Calculated properties

At the r2SCAN meta-GGA level, Y3Pd4P4 [#71] shows a volume of 17.4 Å³/atom. According to r2SCAN meta-GGA, Ni2CuSb [#139] has a volume of 13.0 Å³/atom. At the r2SCAN meta-GGA level, YIr2P2 [#129] shows a volume of 16.1 Å³/atom. According to r2SCAN meta-GGA, YRhPdGe2 [#129] has a volume of 17.9 Å³/atom. At the r2SCAN+rVV10 level, C13H14ClN3O3 [#2] shows a volume of 9.7 Å³/atom. At the r2SCAN+U level, BaScPuO6 [#163] shows a volume of 16.6 Å³/atom. According to r2SCAN+U, PbUCl6 [#163] has a volume of 31.6 Å³/atom. At the r2SCAN+rVV10 level, BiBr2Cl [C2/m] shows a volume of 34.1 Å³/atom. According to r2SCAN+rVV10, Tl5PSe4Cl2 [Amm2] has a volume of 30.3 Å³/atom. At the r2SCAN meta-GGA level, La2Rh3AgGe4 [#115] shows a volume of 19.2 Å³/atom. At the r2SCAN meta-GGA level, Ti3Pd2 [#123] shows a volume of 15.8 Å³/atom. According to r2SCAN meta-GGA, KAl3Ge2O9 [#194] has a volume of 12.5 Å³/atom. According to r2SCAN meta-GGA, LaNiIr [#12] has a volume of 18.8 Å³/atom. At the r2SCAN meta-GGA level, Zr2CuAl5 [#55] shows a volume of 16.6 Å³/atom. At the r2SCAN meta-GGA level, YCoZn11 [#12] shows a volume of 14.8 Å³/atom. According to r2SCAN meta-GGA, Ba8Ni2Ag [#12] has a volume of 49.2 Å³/atom. At the r2SCAN meta-GGA level, AuCu3-type PrSn3 shows a volume of 27.3 Å³/atom. As measured, it has a volume of 26.37 Å³/atom (diffraction). According to r2SCAN+rVV10, GaHTe [#8] has a volume of 25.6 Å³/atom. At the r2SCAN meta-GGA level, V6AlSb [Amm2] shows a volume of 14.4 Å³/atom. At the r2SCAN meta-GGA level, ZrCoAl5 [#123] shows a volume of 15.9 Å³/atom. At the r2SCAN meta-GGA level, Ti2Bi3Sb [#42] shows a volume of 23.7 Å³/atom. According to r2SCAN meta-GGA, MgZrPt2Zn2 [#164] has a volume of 16.6 Å³/atom. According to r2SCAN+U, Ca2CrO3(PO4) [#8] has a volume of 13.8 Å³/atom. According to r2SCAN meta-GGA, CeNiRu2B2 [#65] has a volume of 12.5 Å³/atom.